First-principles data

Task: estimate the DD-r2SCANH with spin-orbit coupling result for Mg3SeS2 in P-3m1, No. 164.
Answer: calculated VBM–CBM gap 3.61 eV

Q: What does HSE06 hybrid DFT give for BaAl2O(BO3)2 in R32, No. 155?
A: The calculated VBM–CBM gap is 6.39 eV.
When it is measured, the optical gap is 6.19 eV.